DFT results

compound & symmetry & system & functional & V/N [Å³ per atom] & measured \\
\hline
AlPSiS & P3m1, #156 & - & r2SCAN+rVV10 & 21.3 & - \\
WGeSi & F222 & - & TM & 14.1 & - \\
CaAgSCl & R3m, #160 & - & DFT-LDA & 23.0 & - \\
SnGe$_2$ & C2/m, #12 & - & HSE & 26.7 & - \\
Ti$_4$N & Pm$\bar{3}$m, #221 & - & OFR2 & 14.2 & - \\
ZrPt2S2Se4 & P3m1 & - & r2SCAN+D3(BJ)+SOC & 21.6 & - \\
VMnIn$_2$ & F$\bar{4}$3m, #216 & - & HISS & 21.2 & - \\
Hf2AlB6 & P6/mmm & - & TM & 9.3 & - \\
RbKAu$_2$Se$_2$ & Amm2, #38 & - & MACE-MPA-0 (machine-learned potential) & 33.8 & - \\
Ga$_3$N$_2$As & P3m1, #156 & (10$\bar{1}$0)-plane biaxial strain: -1% & HSEsol & 14.1 & - \\
SrSn$_2$Sb$_2$ & C2/m, #12 & - & r2SCAN+rVV10 & 32.1 & - \\
CsRb2KH4 & P4/mmm & - & PET-OMat-S (machine-learned potential) & 28.3 & - \\
InAl$_5$As$_3$Sb$_3$ & P3m1, #156 & - & PET-OMAD-S (machine-learned potential) & 26.8 & - \\
HgBe3S3Se & R3m & -1% uniaxial strain along [11-20] & vdW-DF2 & 18.8 & - \\
Nb$_3$CoAl$_3$Si$_2$ & P$\bar{6}$2m, #189 & - & HSE & 14.5 & - \\
CdZn$_7$S$_8$ & P3m1, #156 & - & r2SCAN+D3(BJ) & 19.9 & - \\
WTi$_2$Al & P4$_2$/mmc, #131 & - & r2SCAN-L & 16.0 & - \\
MgAg2SnS4 & P-42m & - & r2SCAN+D3(BJ) & 23.4 & - \\
BaZrO3 & I4/mcm & - & optPBE-vdW & 15.2 & BaZrO3 (Pm-3m): volume 14.73 Å³/atom (diffraction) \\
calcite (CaCO$_3$) & - & (10$\bar{1}$0)-plane biaxial strain: +2.25% & GGA-PBEsol & 12.5 & unstrained CaCO3 (R-3c): volume 12.26 Å³/atom (diffraction) \\
SrPdO$_3$ & P6$_3$22, #182 & - & DFT-LDA & 14.5 & - \\
Gd$_2$B & R$\bar{3}$m, #166 & - & SOGGA & 24.4 & - \\
Hf$_3$Nb$_3$Au$_2$ & R32, #155 & - & HSE & 18.9 & - \\
Sn$_3$TeSe$_5$ & R3, #146 & (0001)-plane biaxial strain: +1.5% & rVV10 & 28.3 & - \\
SnSi$_2$ & I$\bar{4}$m2, #119 & external pressure of 6 GPa & PET-OMAD-S (machine-learned potential) & 22.6 & - \\
KTaF$_6$ & Fm$\bar{3}$m, #225 & - & GGA-PBEsol & 23.6 & - \\
MgGeP$_2$ & P$\bar{4}$m2, #115 & -0.5% strain applied along the [100] axis & GGA-PBEsol & 21.8 & - \\
Pd$_2$Ag$_2$Al & I4/mmm, #139 & - & HSE & 15.7 & - \\
β-As$_2$Te$_3$ & - & - & DFT-LDA & 26.5 & As2Te3 (C2/m): volume 28.35 Å³/atom (300 K, diffraction) \\
TaNb2Au6 & R-3m & at 8 GPa & HSE & 16.5 & - \\
CuPt-type InAlP$_2$ & - & external pressure of 3 GPa & r2SCAN+rVV10 & 22.0 & - \\
K$_3$Ta$_2$SbO$_9$ & P$\bar{3}$m1, #164 & - & r2SCAN+D3(BJ)-ATM & 12.5 & - \\